crystal; symmetry; case; method; remark; result; lab value
Pd₉TaY₂; P4/mmm; -; r²SCAN-L; -; density of states within about 0.4 eV of the Fermi level 0.183 states/eV per atom; -
Co₂Ge₃; -; (010)-oriented slab, ca. 10 Å thick, outermost germanium exchanged for aluminum; DFT-HSE06; -; work function 4.54 eV; -
C₂TaTi; P-3m1; -; DFT-PBEsol; -; formation energy -0.81 eV/atom; -
Nb₅Si₃ (pentaniobium trisilicide); Fmmm; W_Nb defect (4-fold site), 1 out of 20; DFT-PBEsol; -; "lattice constant a 9.227 Å; lattice constant b 9.237 Å; lattice constant c 11.81 Å; mean distance from the doped site to its 4 nearest neighbours 2.540 Å; change in volume per atom -0.557 %"; -
CrSCl (chromium sulfide chloride); Pmmn; 2D sheet, thickness 1 layer; vdW-DF; -; ionization energy 6.49 eV; -
V2TiO5; Cmcm; (010) surface, 9.6 Å film; DFT-HSE06; -; electron affinity 3.59 eV; -
O₄V₂Zn; I4₁/amd; -; DFT-r2SCAN; not the ground state; "spin polarisation near the Fermi level 99.72 %; largest spin moment on one atom 1.641 μB"; ordered moment = 0.65 μB (for V, 1.8 K, neutron powder diffraction)
SrPb2Te3; C2/m; Sn substituting for Pb, 1 in 10; optB88-vdW; doubtful: it includes the strain energy of another functional's geometry; substitution energy 0.26 eV; -
C₈N₄H₂₄BrCl; P2₁; -; DFT-PBEsol; -; volume 8.8 Å³/atom; -
Hf2ZrS3Se3; R3; -; HSE06+D3; -; "lattice constant a 6.389 Å; lattice constant c 18.56 Å; density 5.930 g/cm³; mean distance to the nearest neighbour 2.578 Å; mean distance from Hf to its 6 nearest neighbours 2.596 Å"; -
CdF₆Hf; -; (001)-oriented slab, ca. 8 Å thick; DFT (LDA); -; electron affinity 5.02 eV; -
moissanite-6H (silicon carbide); -; S_C defect (site 1 of 3), 1 out of 24; r²SCAN+D3(BJ)-ATM; -; calculated gap between filled and empty levels 0.391 eV; -
ordered Sr₀.₅Ca₀.₅Si₂; P-3m1; Cd_Ca defect, 1 out of 4; vdW-DF-C09; -; density of states within about 0.4 eV of the Fermi level 0.235 states/eV per atom; -
Ta2WMoN4; P2/m; -; BEEF-vdW; -; density of states within about 0.4 eV of the Fermi level 0.398 states/eV per atom; -
Ge₆TaV₂; C222; -; MACE-MPA-0 (machine-learned potential); -; bulk modulus 170 GPa; -
ordered In₀.₇₅Al₀.₂₅P₀.₆₂₅As₀.₃₇₅; P1; Si_Al defect (next to 2 As and 2 P), 1 out of 4; DFT-HSE06; -; "calculated widest gap near the Fermi level 1.131 eV; calculated gap between filled and empty levels 0.000 eV"; -